C2H5ClCuO4 (P21/c): calculated and measured properties

Volume: calculated: r2SCAN+rVV10 9.98 Å³/atom | experiment: 10.40 Å³/atom (100 K, diffraction)